{"formula": "Bi₂Sb₂SeTe₅", "sg": "Pm, monoclinic", "case": "two-dimensional crystal, 1L", "xc": "PBE+D3(BJ)", "average distance from each atom to its closest neighbor [Å]": 2.975, "vertical height h between the lowest and highest atoms [Å]": 7.546, "a [Å]": 4.255, "b-axis length [Å]": 7.386}
{"formula": "thallium gallium disulfide (TlGaS₂)", "sg": "P3m1, trigonal", "case": "two-dimensional crystal, 2L", "xc": "PBEsol+D3", "calculated energy gap [eV]": 0.5, "lab value": "bulk TlGaS2 (C2/c): band gap = 2.45 eV (direct)"}
{"formula": "sodium tantalate (NaTaO₃)", "sg": "R3c, rhombohedral", "case": "(11-20) facet, 8.2 Å thick film", "xc": "PBEsol", "average distance from each atom to its closest neighbor [Å]": 1.991, "distance between the top and bottom atomic planes of the slab [Å]": 7.482, "shortest nearest-neighbor distance [Å]": 1.802}
{"formula": "scandium indium gallium oxide (ScInGa₂O₆)", "sg": "P-3m1, trigonal", "case": "neutral vacancy on the O sublattice (next to 1 Ga and 3 In), 30-atom host supercell, chemical potentials taken from the elemental phases", "xc": "MACE-MPA-0 (machine-learned potential)", "formation energy E_f [eV]": 4.5}
{"formula": "KO3Cl phase II", "sg": "R3m", "case": "(11-20) surface, 17.1 Å film", "xc": "HSE06@PBE", "calculated energy gap [eV]": 6.6, "lab value": "bulk KO3Cl (P21/m): band gap = 8.0 eV (reflection and photoemission yield spectra)"}
{"formula": "SnGe₂SeTe₂", "sg": "P3m1, trigonal", "xc": "PET-OMat-S (machine-learned potential)", "bulk modulus K [GPa]": 30}
{"formula": "delta-titanium hydride", "sg": "Fm-3m, cubic", "case": "neutral vacancy on the Ti sublattice, supercell size: 48 atoms", "xc": "r2SCAN+rVV10", "D(E) averaged from about 0.4 eV below to about 0.4 eV above EF [states/eV per atom]": 0.405}
{"formula": "tin silicide (SnSi₃)", "sg": "P3m1, trigonal", "case": "(11-20) facet, film thickness: 6.0 Å, termination: H", "xc": "HSEsol", "calculated lowest direct band-gap energy E_dir [eV]": 3.006}
{"formula": "scandium cadmium indium oxide (ScCdInO₄)", "sg": "R3m, rhombohedral", "case": "neutral antisite Sc on the Cd sublattice, 49-atom host supercell, chemical potentials taken from the elemental phases", "xc": "PBEsol", "formation energy E_f [eV]": -5.5}
{"formula": "intermetallic Hf₂Pd", "sg": "I4/mmm, tetragonal", "xc": "r2SCAN+D3(BJ)", "D(E) averaged from about 0.2 eV below to about 0.2 eV above EF [states/eV per atom]": 0.552, "average vF [10⁵ m/s]": 5.188}
{"formula": "Hg2Zn3S4Se", "sg": "R3m", "case": "(11-20) surface, 5.9 Å film", "xc": "PET-OMAD-S (machine-learned potential)", "surface energy per unit area [J/m^2]": 0.3}
{"formula": "β-Pd₂As", "case": "(10-10) facet, 11.6 Å thick film", "xc": "r²SCAN", "D(E) averaged from about 0.2 eV below to about 0.2 eV above EF [states/eV per atom]": 0.442}
{"formula": "Ba₂CaHf₂ZrO₉", "sg": "Amm2, orthorhombic", "xc": "r²SCAN", "remark": "doubtful: it includes the strain energy of another functional's geometry", "formation energy per atom [eV atom⁻¹]": -3.6}
{"formula": "palladium diselenide (PdSe₂)", "sg": "Pa-3, cubic", "case": "Se-site I, 1 out of 16", "xc": "r²SCAN", "a [Å]": 6.274, "⟨d⟩ from the doped site to its 4 NNs [Å]": 2.821, "ΔV_atom/V_atom [%]": 1.771}
{"formula": "magnesium zinc oxide (Mg₂ZnO₃)", "sg": "Immm, orthorhombic", "case": "(001) facet, 9.1 Å thick film", "xc": "PBE", "average distance from each atom to its closest neighbor [Å]": 2.049, "distance between the top and bottom atomic planes of the slab [Å]": 7.557, "shortest nearest-neighbor distance [Å]": 2.007}
{"formula": "SiC₇", "sg": "P-42m, tetragonal", "case": "neutral H interstitial, biaxially strained by +0.8% in the (001) plane, cell of 32 atoms", "xc": "PBE", "maximum atomic displacement in the host lattice [Å]": 0.427}
{"formula": "GeSi3", "sg": "R3m", "case": "(11-20) surface, 7.8 Å film, hydrogen-capped", "xc": "PBE", "valence band maximum below the vacuum level [eV]": 4.7}
{"formula": "rock-salt barium oxide", "xc": "MACE-MPA-0 (machine-learned potential)", "formation energy per atom [eV atom⁻¹]": -2.6, "lab value": "formation enthalpy = -553.5 kJ/mol, or -2.868 eV/atom (NaCl type, 298 K)"}
{"formula": "rutile (titanium dioxide)", "case": "neutral vacancy on the O sublattice, supercell size: 24 atoms", "xc": "PBEsol", "mean outward relaxation of the nearest neighbours around the defect [Å]": 0.330, "maximum atomic displacement in the host lattice [Å]": 0.392}
{"formula": "intermetallic Ag₂CuIn", "sg": "I-4m2, tetragonal", "case": "(100) facet, 4.0 Å thick film", "xc": "PBE+D3(BJ)", "work function φ [eV]": 4.1}
{"formula": "niobium molybdenum aluminum carbide (Nb₃Mo₃Al₂C₄)", "sg": "P-3m1, trigonal", "xc": "MACE-MPA-0 (machine-learned potential)", "bulk modulus K [GPa]": 186}
{"formula": "CsCl-type thallium(I) iodide", "xc": "r²SCAN", "formation energy per atom [eV atom⁻¹]": -0.9, "lab value": "TlI (rhomb, Cmcm): formation enthalpy = -123.7 kJ/mol (298 K)"}
{"formula": "α-cristobalite silica", "sg": "P4₁2₁2, tetragonal", "case": "(100) facet, 7.4 Å thick film", "xc": "LDA", "calculated lowest direct band-gap energy E_dir [eV]": 5.537, "lab value": "bulk SiO2 (P42/mnm): optical gap = 8.75 eV (single crystal, 290 K, optical absorption threshold)"}
{"formula": "InGa2Al3N6", "sg": "Pm", "case": "Se substituting for N (next to 1 Al, 1 Ga and 2 In), 1 in 12", "xc": "r²SCAN", "calculated widest band gap in the vicinity of the Fermi level [eV]": 0.985, "calculated energy separation between the highest filled and lowest empty states [eV]": 0.000}
{"formula": "cadmium mercury zinc selenide (CdHg₄ZnSe₆)", "sg": "Cm, monoclinic", "xc": "PBEsol", "a [Å]": 7.394, "b-axis length [Å]": 12.80, "unit-cell parameter c [Å]": 7.399, "density [g/cm^3]": 7.313, "average distance from each atom to its closest neighbor [Å]": 2.560, "cell angle beta (conventional cell) [deg]": 109.4}
{"formula": "silicon disulfide (SiS₂)", "case": "slab cut parallel to the (110) plane, ~10 Å thick", "xc": "PBE", "calculated lowest direct band-gap energy E_dir [eV]": 2.472}
{"formula": "gallium(II) sulfide (GaS)", "case": "two-dimensional crystal", "xc": "r2SCAN+rVV10", "valence band maximum below the vacuum level [eV]": 6.5}
{"formula": "iridium palladium nickel germanide (IrPd₂NiGe₂)", "sg": "P-4m2, tetragonal", "case": "(001) facet, 6.4 Å thick film", "xc": "r2SCAN+rVV10", "work function φ [eV]": 4.8}
{"formula": "HZO (HfZrO₄)", "sg": "P2₁/m, monoclinic", "case": "(010) facet, 3.6 Å thick film", "xc": "PBE", "valence band maximum below the vacuum level [eV]": 6.1}
{"formula": "Sb₄Se₃S₃", "sg": "Pmn2₁, orthorhombic", "xc": "PBE+D3", "me* [m0]": 0.45}
{"formula": "Pb₂SSe", "sg": "R-3m, rhombohedral", "xc": "PBEsol", "volume per atom [A^3/atom]": 27}
{"formula": "face-centered cubic platinum", "case": "(001) facet, 7.9 Å thick film", "xc": "PET-OMAD-S (machine-learned potential)", "surface energy per unit area [J/m^2]": 2.1, "lab value": "Pt (Fm-3m): mean surface energy = 2.28 J/m² (solid at melting point)"}